DFT-PBE gives rock-salt KCl a V/N of 32.5 Å³/atom. In the lab, KCl (Fm-3m) shows a volume of 31.08 Å³/atom (298 K, diffraction).
DFT-r2SCAN predicts that PaCu3S4 (#215) has a V/N of 23.4 Å³/atom.